Computed values

DFT (LDA) run on rhombohedral YAlO3 (yttrium monoaluminate) [R-3c, #167] finished: volume per atom = 9.8 A^3/atom [expt.: YAlO3 (P63/mmc): volume 12.34 Å³/atom (diffraction)]
DFT-PBE run on Ga2AlPAs2 [Imm2] finished: volume per atom = 22.7 A^3/atom